Simulation summary

compound; symmetry; system; functional; result; experiment
Pd2Al; Pnma; -; PBE; calculated band gap 0.00 eV; -
TiVSn; I4mm, tetragonal; -; r2SCAN; "max. atomic moment 1.51 Bohr magnetons; μ_0M_s 0.23 T; absolute spin polarisation at the Fermi level 96 %; lowest energy among non-FM spin configurations, referenced to FM 56 meV per magnetic atom"; -
Si2O(BO3)2; Cc, monoclinic; -; r2SCAN; magnetic moment 0.00 μB per atom; -
LaLuO2F2; P2/c, monoclinic; -; PBEsol ΔSCF, scaled to measurement; "Ce³⁺ 4f→5d_1 excitation energy 3.79 eV; photon energy of Ce(III) 5d-4f luminescence 3.62 eV"; -
La3GdO4Cl4; P4mm, tetragonal; -; r²SCAN+D3; E_form -3.54 eV/atom; -
EuFe2Os2B4; P-4, tetragonal; -; PBE; "crystal density 10.79 g/cm^3; ΔE vs. competing phases 0 meV per atom; E_coh 6.31 eV/atom; D(EF) 0.38 per eV per atom"; -
CaF2 (calcium fluoride); P4/nmm, tetragonal; -; PBE; "crystal density 3.23 g/cm^3; E_coh 5.23 eV/atom"; "CaF2 (Fm-3m): cohesive energy 1548 kJ/mol; CaF2 (cubic, Fm-3m): density 3.18 g/cm³ (293 K)"
LiNiFeCl6; Pnn2; -; r²SCAN+U; "largest altermagnetic band splitting 0.18 eV; avg. altermagnetic splitting ΔE_avg 0.029 eV; altermagnetic (AM) stabilisation energy ΔE = min(E_non-AM) − min(EAM) 1.3 meV per magnetic atom"; -
tetragonal bismuth cobaltite; -; -; r2SCAN; B0 87 GPa; -
As2O3; Fdd2; gap: HSE06, wavelength: 589, thickness: 500; r²SCAN+rVV10 with independent particles and HSE06's gap, at 589 nm; "sub-direct-gap refractive index n(589 nm) 1.93; refractive-index anisotropy Δn at 589 nm (when below the direct energy gap) 0.140"; -
LaRhS3; Pnma, orthorhombic; -; PBE; E_form -1.26 eV/atom; -
SrMnO4 (strontium manganate(VI)); Pnma, orthorhombic; -; r2SCAN; "crystal density 3.84 g/cm^3; ΔE vs. competing phases 73 meV per atom; E_coh 4.85 eV/atom"; -